## MnCoSi in P-62m
r2SCAN results
volume: 12.0 Å³/atom
measured: MnCoSi (Pnma): volume = 12.27 Å³/atom (diffraction)